First-principles data

We ran GFN1-xTB (tight binding) on ordered MoS1.75Se0.25 (space group #156) (remark: doubtful: it relaxed to a cell whose proportions differ from the given one's by over 8%) and found that its volume is 18 Å³ per atom.
We ran GGA-PBEsol on Ag1 Cu1 Zr4 (space group #12) (+2.25% biaxial strain in the (010) plane) and found that its volume is 20 Å³ per atom.
We ran GGA-PBEsol on Fe3Pd (space group P-6m2) (remark: doubtful) and found that its volume is 12 Å³ per atom. In experiments on Fe3Pd (Pm-3m), the volume is 13.91 Å³/atom (diffraction).
We ran PET-OMAD-S (machine-learned potential) on orthorhombic nickel germanide (space group #62) (+2% uniaxial strain along [010]) and found that its volume is 13 Å³ per atom. Measurements on unstrained NiGe (Pnma) find a volume of 13.40 Å³/atom (diffraction).
When GeSc2SeTe3 (space group Imm2) (+0.75% uniaxial strain along [001]) is calculated with MACE-MPA-0 (machine-learned potential), the volume is 29 Å³ per atom.
When ZnGeNAs (space group P3m1) (at 7.5 GPa) is calculated with GGA-PBE, the volume is 16 Å³ per atom.
When Ag1 Cu1 Ga2 Se4 (space group #82) (+2% biaxial strain in the (001) plane) is calculated with GGA-PBE, the volume is 25 Å³ per atom.
When Mg5 S2 Se2 Te1 (space group #119) is calculated with PET-OMat-S (machine-learned potential), the volume is 27 Å³ per atom.